Computed values

formula	space group	case	method	remark	result	experiment
ordered Hf0.5Zr0.5N	#51	lead incorporated on the hafnium sublattice, 25% Pb doping	revPBE	-	density of states within about 0.4 eV of the Fermi energy 0.303 states/eV per atom	-
HfTi3N4	Pm-3m	neutral O interstitial, 32-atom cell	LAK	-	density of states within about 0.4 eV of the Fermi energy 0.398 states/eV per atom	-
WTi3Si4	Pmm2	Mn substituting for Ti (site 1 of 3), 1 in 12	DFT-PBEsol	-	density of states within about 0.4 eV of the Fermi energy 0.570 states/eV per atom	-
NbSi3C4	#160	neutral carbon monovacancy (site 2 of 4), 32-atom simulation cell	DFT-PBEsol	doubtful: the average over energy may be far from the value at the Fermi level itself, and can even change the other way	density of states within about 0.4 eV of the Fermi energy 0.256 states/eV per atom	-
L21 VCo2Al	-	-	r2SCAN+rVV10	-	density of states within about 0.4 eV of the Fermi energy 0.361 states/eV per atom; largest atomic spin magnetic moment 1.125 Bohr magnetons	ordered moment = 0.92 μB (for Co)
InGaNAs	#160	neutral arsenic self-interstitial, 28-atom simulation cell	DFT-PBE	doubtful	density of states within about 0.4 eV of the Fermi energy 0.183 states/eV per atom	-
hafnium zirconium titanium silicide (HfZrTi2Si8)	#8	-	DFT (r2SCAN)	-	density of states within about 0.4 eV of the Fermi energy 0.244 states/eV per atom	-
PtSeTe	-	two-dimensional (2D) nanosheet	DFT (LDA)	-	density of states within about 0.4 eV of the Fermi energy 0.256 states/eV per atom	-
costibite cobalt antimony sulfide	#31	neutral sulfur-on-antimony antisite, 24-atom simulation cell	DFT-PBE	-	density of states within about 0.4 eV of the Fermi energy 0.329 states/eV per atom	-
WMoN2	Pmm2	Sb substituting for W, 25% Sb	LDA+SOC	-	density of states within about 0.4 eV of the Fermi energy 0.455 states/eV per atom	-
NbSi2C3	#156	neutral silicon monovacancy (site 2 of 2), 24-atom simulation cell	DFT (r2SCAN)	-	density of states within about 0.4 eV of the Fermi energy 0.240 states/eV per atom	-
Sn2Si3C4Ge	#8	-	DFT (r2SCAN)	-	density of states within about 0.4 eV of the Fermi energy 0.089 states/eV per atom	-